formula & symmetry & system & method & remark & result & measured \\
\hline
Y2Ru2O7 & Fd-3m & -1.5% uniaxial strain along [001] & DFT-r2SCAN & - & average DOS within approximately ±0.4 eV of the Fermi level 0.240 states/eV per atom; spin polarization ratio near the Fermi energy -94.10 %; largest on-site spin moment 1.602 Bohr magnetons; E(ε) − E(0) 2.248 meV per atom; applied uniaxial stress (σ > 0 for tension) -3.785 GPa & unstrained Y2Ru2O7 (Fd-3m): ordered moment = 1.36 μB (for Ru, roughly, by neutron scattering) \\
Pt$_3$PbSb$_2$ & Cmcm & - & DFT-HSE06 & - & average DOS within approximately ±0.4 eV of the Fermi level 0.394 states/eV per atom & - \\
MnO$_4$ & P2/m & spins alternating (001) planes & r2SCAN+D3(BJ) & - & average DOS within approximately ±0.4 eV of the Fermi level 0.467 states/eV per atom; largest on-site spin moment 2.366 Bohr magnetons & - \\
Mn$_4$Ru$_8$SbAs$_3$ & Pm$\bar{3}$m & - & vdW-DF & - & average DOS within approximately ±0.4 eV of the Fermi level 0.592 states/eV per atom; spin polarization ratio near the Fermi energy 80.08 %; largest on-site spin moment 3.353 Bohr magnetons & - \\
WGa12 & Im-3 & - & DFT-r2SCAN & doubtful & average DOS within approximately ±0.4 eV of the Fermi level 0.203 states/eV per atom & - \\
Hf$_2$TaWS$_8$ & P3m1 & - & DFT (LDA) & - & average DOS within approximately ±0.4 eV of the Fermi level 0.302 states/eV per atom & - \\
HfSi5CGe5 & P3m1 & - & DFT-HSE06 & - & average DOS within approximately ±0.4 eV of the Fermi level 0.168 states/eV per atom & - \\
CoNi3Ge2 & P3m1 & - & DFT-PBEsol & - & average DOS within approximately ±0.4 eV of the Fermi level 0.688 states/eV per atom & - \\
Hf2NiCu3AlGa & P3m1 & +1.5% biaxial strain in the (0001) plane & DFT-r2SCAN & - & average DOS within approximately ±0.4 eV of the Fermi level 0.388 states/eV per atom; average in-plane normal stress (+ tensile, − compressive) 4.525 GPa & - \\
Mn2Ge & P63/mmc & spins ferromagnetic & optB88-vdW & - & average DOS within approximately ±0.4 eV of the Fermi level 0.982 states/eV per atom; spin polarization ratio near the Fermi energy -12.93 %; largest on-site spin moment 2.340 Bohr magnetons & - \\
C14 TaCo2 & P63/mmc & +4.5% uniaxial strain along [11-20] & DFT-PBEsol & - & average DOS within approximately ±0.4 eV of the Fermi level 1.463 states/eV per atom; E(ε) − E(0) 25.30 meV per atom; applied uniaxial stress (σ > 0 for tension) 14.45 GPa & - \\
TiFeIrZn & F-43m & spins parallel & DFT (LDA) & - & average DOS within approximately ±0.4 eV of the Fermi level 0.909 states/eV per atom; spin polarization ratio near the Fermi energy -47.64 %; largest on-site spin moment 0.778 Bohr magnetons & - \\
Ru$_{13}$Sn$_3$ & Pm$\bar{3}$m & on the lattice of Fe13Sn3 & DFT-r2SCAN & - & average DOS within approximately ±0.4 eV of the Fermi level 0.927 states/eV per atom; spin polarization ratio near the Fermi energy 5.19 %; largest on-site spin moment 1.896 Bohr magnetons & - \\
VMo$_2$TaTe$_8$ & P3m1 & - & DFT (LDA) & - & average DOS within approximately ±0.4 eV of the Fermi level 0.435 states/eV per atom; spin polarization ratio near the Fermi energy -4.26 %; largest on-site spin moment 0.757 Bohr magnetons & - \\
MnCo$_2$Al$_2$Ga$_2$ & F222 & - & TASK & - & average DOS within approximately ±0.4 eV of the Fermi level 0.476 states/eV per atom; spin polarization ratio near the Fermi energy 9.07 %; largest on-site spin moment 3.372 Bohr magnetons & - \\
SnIr$_3$O$_8$ & Immm & - & DFT (LDA) & - & average DOS within approximately ±0.4 eV of the Fermi level 0.450 states/eV per atom & - \\